PBE+U run on Mn3Y2Sb3O14 (C2/m) finished: formation enthalpy = -2.48 eV atom⁻¹
rigid-ion Morse (force field) run on lithium metagermanate (Cmc21), (010) biaxial strain, ε = +1% finished: lowest optical-branch frequency at the BZ center (negative for an imaginary mode) = 127.7 cm^-1
HSE06 run on Na6AsBi (P-6m2) finished: calculated VBM–CBM gap = 0.22 eV
LDA run on GeAs2STe3 (R3m) finished: bulk modulus B_0 = 48 GPa
SevenNet-l3i5 (machine-learned potential) run on ZnPbSb4O12 (P-31m) finished: Voigt–Reuss–Hill shear modulus = 42.17 GPa, VRH-averaged elastic modulus E = 111.1 GPa, c11 = 218.6 GPa, c12 = 116.7 GPa, c13 = 53.94 GPa, c33 = 109.7 GPa
PBE run on delta-Ni3Sb, +1% [001] uniaxial strain finished: cell volume per atom = 13.0 A^3/atom; vs lab value: unstrained Ni3Sb (Pmmn): volume 13.02 Å³/atom (diffraction)
PET-MAD-S 1.6 (machine-learned potential) run on SnGe5N8 (F-43m), -1.6% uniaxial strain along [001] finished: elastic strain energy = 1.914 meV per atom, uniaxial stress (tension positive) = -3.642 GPa
MACE-MPA-0+D3(BJ) (machine-learned potential) run on SnZnCdO4 (Pmc21), pressurized to 16 GPa finished: cell volume per atom = 11.0 A^3/atom
SevenNet-l3i5+D3(BJ) (machine-learned potential) run on GeSiO4 (Cmmm) finished: formation enthalpy = -2.21 eV atom⁻¹
PET-MAD-S 1.6 (machine-learned potential) run on AlGaInP3 (P3m1) finished: Voigt–Reuss–Hill shear modulus = 40.74 GPa, VRH-averaged elastic modulus E = 103.2 GPa, c11 = 134.1 GPa, c12 = 46.28 GPa, c13 = 37.09 GPa, c33 = 153.3 GPa
PBEsol run on Al2GaIn2P5 (Cm), (100) biaxial strain, ε = +1.5% finished: maximum first-shell bond length around indium = 2.565 Å, relative change in the (100) interplanar spacing = -1.039 %
rev-vdW-DF2 run on Mo2Ti2SeTe7 (P3m1), (0001) biaxial strain, ε = -0.8% finished: near-Fermi-level density of states (DOS, window half-width ≈ 0.4 eV) = 0.490 states/eV per atom, elastic strain energy = 1.258 meV per atom, ⟨σ_∥⟩ (tension positive) = -0.924 GPa
GLLB-SC run on Sb2Se2Te, free-standing 2D crystal finished: hole conductivity effective mass (directional harmonic mean) = 0.472 m_e
PET-OMat-S (machine-learned potential) run on Zn3HgCdTe5 (Cm), +1% [001] uniaxial strain finished: cell volume per atom = 32.3 A^3/atom
SevenNet-0 (machine-learned potential) run on PdCoGeSi (Pmn21) (remark: doubtful: it relaxed to a cell whose proportions differ from the given one's by over 8%) finished: lowest optical-branch frequency at the BZ center (negative for an imaginary mode) = 79.20 cm^-1
PBEsol run on TaW2MoP4 (Cm), +1.6% biaxial strain in the (001) plane finished: maximum first-shell bond length around tungsten = 2.511 Å, relative change in the (001) interplanar spacing = -1.117 %
SevenNet-0 (machine-learned potential) run on Sc5GaN6 (C2/m), +3% shear strain between [001] and [010] finished: elastic strain energy = 3.212 meV per atom, σ_shear = 3.057 GPa
PBE+rVV10L run on Nb2TaHfN4 (P3m1), P3m1 atomic arrangement with 10% mixed pairs (remark: doubtful: it includes the strain energy of another functional's geometry) finished: formation enthalpy = -1.30 eV atom⁻¹
GFN1-xTB (tight binding) run on In3P2As (Pmn21) finished: Voigt–Reuss–Hill shear modulus = 20.90 GPa, VRH-averaged elastic modulus E = 56.39 GPa, max. Γ phonon freq. (computed cell) = 348.2 cm^-1, energy relative to the Pmm2 ordering = 4.121 meV per atom, Poisson's ratio (Voigt–Reuss–Hill average) = 0.349, Vickers hardness predicted by an empirical model = 3.155 GPa
PBE+D3(BJ) run on MoWTe4 (Pmn21) finished: cell volume per atom = 24.5 A^3/atom
GFN1-xTB (tight binding) run on Si7C (P3m1) finished: cell volume per atom = 19.3 A^3/atom
PBEsol run on calcium nitride chloride (R-3m), -3% [0001] uniaxial strain finished: ε_s = 13.1
GFN1-xTB (tight binding) run on MoSSe (P63mc), +1.6% [1-100] uniaxial strain (remark: doubtful: it relaxed to a cell whose proportions differ from the given one's by over 8%) finished: lowest optical-branch frequency at the BZ center (negative for an imaginary mode) = 16.24 cm^-1
MEAM (force field) run on NiCo7Fe8 (P4/mmm), pressurized to 6 GPa finished: cell volume per atom = 11.3 A^3/atom